Computed values

| Crystal | Space group | System | Theory | Result | lab value |
|---|---|---|---|---|---|
| SnNb₃ | Pm-3m, #221 | -1% biaxial strain in the (111) plane | DFT (PBEsol) | density of states within about 0.2 eV of the Fermi level 1.010 states/eV per atom | - |
| layered perovskite RuSr₂O₄ | - | - | SevenNet-l3i5 (machine-learned potential) | volume 14.1 Å³/atom | volume 13.64 Å³/atom (diffraction) |